Calculated properties

At the r²SCAN level, Cs2Zn2SnTe4 (C2/m, monoclinic) shows an E_form of -0.77 eV per atom.
According to r²SCAN, LaAuO3 (R-3c) has an E_form of -1.78 eV per atom.
At the WC level, PdP2O6 (Pmna, orthorhombic) (remark: doubtful: it includes the strain energy of another functional's geometry) shows an E_form of -1.69 eV per atom.
According to MS1, ZnAl2Se4 (P-42m, tetragonal) has an E_form of -0.88 eV per atom.
At the r2SCAN+SOC level, ZrAu3 (P63/mmc) shows an E_form of -0.48 eV per atom.
According to r²SCAN, Ag2Au (I4/mmm, tetragonal) has an E_form of -0.05 eV per atom.
According to PET-OMAD-S (machine-learned potential), HfPdAgZn (F-43m, cubic) has an E_form of -0.35 eV per atom.
According to PBEsol, CaNi2AgZn2 (P-3m1, trigonal) has an E_form of -0.12 eV per atom.
According to AM05, MgTiGa6 (P4/mmm) (remark: doubtful: it includes the strain energy of another functional's geometry) has an E_form of -0.23 eV per atom.
According to LDA, Sr2CdBi2 (Cmc21, orthorhombic) (remark: doubtful: it includes the strain energy of another functional's geometry) has an E_form of -0.76 eV per atom.
According to r²SCAN, Rh4IrAl5 (P4/mmm, tetragonal) has an E_form of -1.15 eV per atom.
At the rVV10 level, GeBi2Se4 (R3m, rhombohedral) shows an E_form of -0.32 eV per atom.
According to SCAN, La2ScAu (P4mm, tetragonal) (remark: doubtful: it relaxed to a cell whose proportions differ from the given one's by over 8%) has an E_form of -0.51 eV per atom.
According to HSE06, Al2InGaPSb3 (Amm2, orthorhombic) has an E_form of -0.24 eV per atom.
At the SCAN level, Sc3RuAg2 (P4/mmm) (remark: doubtful: it includes the strain energy of another functional's geometry) shows an E_form of -0.54 eV per atom.
At the LDA level, SrV2O6 (C2/m, monoclinic) (remark: doubtful: it includes the strain energy of another functional's geometry) shows an E_form of -2.87 eV per atom.
At the MACE-MPA-0 (machine-learned potential) level, Fe7Al2 (P-3m1, trigonal) shows an E_form of -0.19 eV per atom.
According to TPSS, Ti2CAs (R3m, rhombohedral) has an E_form of -0.96 eV per atom.
According to r2SCAN+D4, BiOI (C2/m) (remark: doubtful: it includes the strain energy of another functional's geometry) has an E_form of -1.10 eV per atom.
According to TPSS, Ca2Rh3As (R-3m, rhombohedral) (remark: doubtful: it includes the strain energy of another functional's geometry) has an E_form of -0.62 eV per atom.
According to LDA, Sc3CuGa2AlGe2 (Amm2) (remark: doubtful: it includes the strain energy of another functional's geometry) has an E_form of -0.68 eV per atom.
According to PBEsol, Y6Sb3Te2Se (C2/m, monoclinic) has an E_form of -1.40 eV per atom.
At the LDA level, B2 FeAl shows an E_form of -0.43 eV per atom. In experiments on it, the formation enthalpy is -50 kJ/mol, or -0.26 eV/atom (thermochemical measurement).
At the LDA level, Li4Ta3NbO12 (Im-3m) shows an E_form of -2.82 eV per atom.
According to LDA, Zr4SnC2Sb (P-6m2, hexagonal) (remark: doubtful: it includes the strain energy of another functional's geometry) has an E_form of -0.91 eV per atom.
According to r2SCAN-L, SrNiCuZn (R3m, rhombohedral) has an E_form of -0.19 eV per atom.
At the r²SCAN level, RuIrGe2 (P4/mmm, tetragonal) shows an E_form of -0.04 eV per atom.
At the PET-MAD-S 1.6+D3(BJ) (machine-learned potential) level, B2NP (Pmc21) shows an E_form of -0.47 eV per atom.
At the PBEsol level, Mg2IrAl3 (R-3m, rhombohedral) shows an E_form of -0.38 eV per atom.
At the PET-OMat-S (machine-learned potential) level, LaIr (R-3m) shows an E_form of -0.59 eV per atom.
At the PBEsol level, CaCo2O6 (P-31m) shows an E_form of -1.35 eV per atom.
At the PBEsol level, NaLaSnO4 (P4/nmm, tetragonal) shows an E_form of -2.29 eV per atom.